Calculated properties

When GdScO3 (space group P63/mmc) is calculated with r2SCAN (remark: without LO-TO splitting), the highest-frequency Γ mode without LO–TO splitting is 695 1/cm. Experiment gives GdScO3 (Pnma) a highest zone-centre phonon of 669 cm⁻¹ (single crystal, polarized Raman scattering at room temperature).
When SrVF7 (space group P21/m) is calculated with r2SCAN (remark: without LO-TO splitting), the highest-frequency Γ mode without LO–TO splitting is 676 1/cm.
We ran r2SCAN on Mg2CrTi3S8 (space group R-3m) (remark: has imaginary modes; without LO-TO splitting) and found that its highest-frequency Γ mode without LO–TO splitting is 387 1/cm.
When HfH2S (space group R3m) is calculated with r2SCAN (remark: without LO-TO splitting), the highest-frequency Γ mode without LO–TO splitting is 1461 1/cm.
When CuFeF6 (space group R-3) is calculated with r²SCAN+U (remark: without LO-TO splitting), the highest-frequency Γ mode without LO–TO splitting is 581 1/cm.
We ran r²SCAN+rVV10 on La2SeS2 (space group Immm) (remark: without LO-TO splitting) and found that its highest-frequency Γ mode without LO–TO splitting is 268 1/cm.
We ran r2SCAN on AgAsSe (space group P21) (remark: has imaginary modes; without LO-TO splitting) and found that its highest-frequency Γ mode without LO–TO splitting is 268 1/cm.
When Na2GeO3 (space group Cmc21) is calculated with r2SCAN (remark: without LO-TO splitting), the highest-frequency Γ mode without LO–TO splitting is 803 1/cm.
We ran r2SCAN on K2NHS2O6 (space group C2/c) (remark: has imaginary modes; without LO-TO splitting) and found that its highest-frequency Γ mode without LO–TO splitting is 3549 1/cm.
When ScGeSbO6 (space group P42nm) is calculated with r2SCAN (remark: without LO-TO splitting), the highest-frequency Γ mode without LO–TO splitting is 799 1/cm.
We ran r²SCAN+rVV10 on NbBr4 (space group C2/m) (remark: without LO-TO splitting) and found that its highest-frequency Γ mode without LO–TO splitting is 287 1/cm.
We ran r²SCAN+rVV10 on Cd4TeSeS2 (space group I-42m) (remark: without LO-TO splitting) and found that its highest-frequency Γ mode without LO–TO splitting is 271 1/cm.
When K3BeF5 (space group I4/mcm) is calculated with r2SCAN (remark: without LO-TO splitting), the highest-frequency Γ mode without LO–TO splitting is 840 1/cm.
When Sr4CaF10 (space group I4/m) is calculated with r2SCAN (remark: without LO-TO splitting), the highest-frequency Γ mode without LO–TO splitting is 352 1/cm.
When KCu3S2 (space group C2/m) is calculated with r2SCAN (remark: without LO-TO splitting), the highest-frequency Γ mode without LO–TO splitting is 325 1/cm.
When Na2AuBi (space group Cmcm) is calculated with r²SCAN+rVV10 (remark: without LO-TO splitting), the highest-frequency Γ mode without LO–TO splitting is 194 1/cm.